Simulation summary

Measurements on MnV2O4 (Fd-3m) find an ordered moment of 4.2 μB (for Mn, roughly, at 5 K, by neutron diffraction, on a powder) and an ordered moment of 1.3 μB (for V, roughly, at 5 K, by neutron diffraction, on a powder).
Task: estimate the r2SCAN+D3 result for vuorelainenite (MnV₂O₄) (remark: D3 may have made this false).
Answer: spin moment of manganese 3.86 Bohr magnetons and spin moment of vanadium 1.51 Bohr magnetons

Q: What does GGA-PBEsol give for BaCuSeF (No. 129)?
A: The atomic volume is 19.6 Å³/atom.

Q: What does r2SCANh give for BaZnP2O7 (P-1)?
A: The formation energy is -2.66 eV atom⁻¹.

When Y2SiO5 (C2/c) is measured, the electronic permittivity is 3.11 (least principal value, infrared generalized ellipsometry).
Task: estimate the revPBE+D3 result for X2-Y₂SiO₅.
Answer: electronic part of the relative permittivity (ε_el) 3.50

As measured, AgGaSe2 (I-42d) has a band gap of 1.8 eV.
Task: estimate the HSE06 with spin-orbit coupling result for chalcopyrite AgGaSe₂ (No. 122) (on the r2SCAN structure).
Answer: calculated band-gap energy 1.34 eV

In the lab, MnSO4 (Cmcm) shows an ordered moment of 4.8 μB (orthorhombic, for Mn, 4.2 K).
Task: estimate the vdW-DF-cx result for alpha-MnSO₄.
Answer: spin moment of manganese 4.11 Bohr magnetons

Q: What does PBE+D3 give for Ba₈Sn₄S₁₅ (No. 29)?
A: The atomic volume is 28.4 Å³/atom.

As measured, CoP3 (Im-3) has a = 7.707 Å.
Q: What does HSE give for CoP3 (Im-3)?
A: The lattice parameter a is 7.657 Å.

Task: estimate the r2SCAN+D4 result for cubic Cs₂KMnF₆.
Answer: net spin moment 0.40 μB per atom

As measured, TiH2 (Fm-3m) has a volume of 7.25 Å³/atom (diffraction).
Task: estimate the PBE0 result for cubic TiH₂.
Answer: atomic volume 7.0 Å³/atom

In the lab, CaMoO4 (I41/a) shows a band gap of 3.87 eV (powder, optical band gap).
Q: What does mBJ give for scheelite-type CaMoO₄ (No. 88) (on the r2SCAN structure)?
A: The calculated smallest direct band-gap energy E_g,dir is 4.10 eV.

Q: What does RPBE give for perovskite NdGaO₃ (remark: the highest polar mode's)?
A: The transverse optical phonon frequency at the Γ point is 527 cm^-1.

Experiment gives CuSO4·5H2O (P-1) a = 5.968, b = 6.096, c = 10.637 Å (single crystal, 100 K, single-crystal X-ray diffraction, on the paper's own axes).
Q: What does revTPSS give for CuSO4·5H2O (P-1)?
A: The lattice parameter a is 5.988 Å, the unit-cell parameter b is 6.074 Å, the unit-cell parameter c is 11.134 Å, the lattice angle α is 78.08 deg, the beta is 81.95 deg and the lattice angle γ is 73.64 deg.

In the lab, V2GeC (P63/mmc) shows a bulk modulus of 165 GPa (MAX phase).
Task: estimate the revTPSS result for V2GeC (P63/mmc).
Answer: bulk modulus B 199 GPa

Task: estimate the revPBE result for delafossite LaCuO₂ (No. 166).
Answer: formation energy -2.22 eV atom⁻¹

Q: What does r2SCANh give for Mn₂ZnAs₂ (No. 164)?
A: The spin moment of manganese is 4.17 Bohr magnetons.

In experiments on CaF2 (Fm-3m), the electronic permittivity is 2.06.
Q: What does BLYP give for CaF2 (Fm-3m)?
A: The electronic part of the relative permittivity (ε_el) is 2.23.

Measurements on BeSO4 (I-4) find a formation enthalpy of -286 kcal/mol (298 K).
Q: What does GGA-PBEsol give for alpha-BeSO₄?
A: The formation energy is -1.92 eV atom⁻¹.

In experiments on TiS3 (P21/m), the optical gap is 1.07 eV (at an unstated temperature, from the photocurrent's spectrum, on interconnected ribbons).
Task: estimate the MS2 result for TiS3 (P21/m).
Answer: calculated band-gap energy 0.51 eV

Task: estimate the PBE+D3 result for Li3NiCoMnO6 (C2) (remark: the highest polar mode's).
Answer: transverse optical phonon frequency at the Γ point 579 cm^-1

Q: What does optB88-vdW give for NdTe2 (P4/nmm)?
A: The formation energy is -1.31 eV atom⁻¹.

Task: estimate the r2SCANh result for CuFeSe₂ (No. 111).
Answer: formation energy -0.45 eV atom⁻¹

As measured, WCl4 (C2/m) has a cohesive energy of 3.76 eV per atom (heats of formation).
Q: What does RPA give for WCl₄ (No. 12) (on the r2SCAN+rVV10 structure)?
A: The atomisation energy per atom is 3.55 eV atom⁻¹.

In the lab, Cu2ZnGeSe4 (I-4) shows a = 5.607, c = 11.04 Å (powder XRD).
Q: What does GGA-PBE give for kesterite-type Cu₂ZnGeSe₄?
A: The lattice parameter a is 5.663 Å and the unit-cell parameter c is 11.267 Å.

When H3PO4 (P21/c) is measured, the volume is 8.77 Å³/atom (295 K, diffraction).
Q: What does RPBE give for H3PO4 (P21/c) (remark: it relaxed far from the starting structure)?
A: The atomic volume is 13.0 Å³/atom.

Q: What does r2SCAN+D3 give for Ba₃Gd₂P₄S₁₆ (No. 60)?
A: The spin moment of gadolinium is 6.97 Bohr magnetons.

Task: estimate the r²SCAN result for Cs₃Cu₂I₅ (No. 62).
Answer: formation energy -1.17 eV atom⁻¹

Experimentally, La3CuGeSe7 (P63) has a band gap of 2.0 eV (hexagonal, approximate value).
Task: estimate the r2SCANh result for La₃CuGeSe₇ (No. 173) (on the r2SCAN+rVV10 structure).
Answer: calculated smallest direct band-gap energy E_g,dir 2.18 eV

Experimentally, HgSe (F-43m) has a = 6.084 Å (zincblende, 298 K).
Q: What does rev-vdW-DF2 give for zinc-blende HgSe?
A: The lattice parameter a is 6.212 Å.

Measurements on BaS (Fm-3m) find a cohesive energy of 214.6 kcal/mol, or 4.653 eV per atom (rock salt).
Task: estimate the r²SCAN result for rock-salt BaS (No. 225).
Answer: atomisation energy per atom 4.91 eV atom⁻¹

When LiGaS2 (Pna21) is measured, the band gap is 4.15 eV (orthorhombic Pna21, single crystal, optical absorption).
Task: estimate the G₀W₀@HSE06 result for LiGaS₂ (No. 33) (on the r2SCAN structure).
Answer: calculated smallest direct band-gap energy E_g,dir 5.11 eV

In experiments on K2Hg3Sn2S8 (Aea2), the volume is 27.20 Å³/atom (293 K, diffraction).
Task: estimate the MS2 result for α-K₂Hg₃Sn₂S₈.
Answer: atomic volume 28.4 Å³/atom